KLaSn2O6 in P4/mmm (initial structure: P4/mmm) was studied in DFT (r2SCAN), where its calculated min. direct gap equals 2.857 eV.

Within GW (G₀W₀@PBE), anti-La2O3-type Mg3Sb2 is found to have a calculated min. direct gap of 1.688 eV.

ordered Ti0.75Zr0.25O2 in Pm was studied in hybrid DFT (HSE06), where its calculated min. direct gap equals 4.767 eV.

Within DFT (r2SCAN), CaZn3O4 in Amm2 (biaxially strained by -1% in the (010) plane) is found to have a calculated min. direct gap of 1.718 eV.

LiSbO2 in P4mm (under uniaxial strain of +1.6% in the [110] direction) was studied in rev-vdW-DF2, where its calculated min. direct gap equals 1.683 eV.

Within DFT (LDA), SrCaTi2O6 in I-42m (+1.6% biaxial strain in the (001) plane, other dimensions held) is found to have a calculated min. direct gap of 2.050 eV.

ordered Cd0.5Zn0.5Se in R3m was studied in AM05, where its calculated min. direct gap equals 0.683 eV. Experimentally, Cd0.5Zn0.5Se (alloy, F-43m) has a band gap of 2.1 eV (experimental value quoted from Adachi's 2009 compilation).

ScNiP in F-43m was studied in DFT (PBE), where its calculated min. direct gap equals 1.376 eV.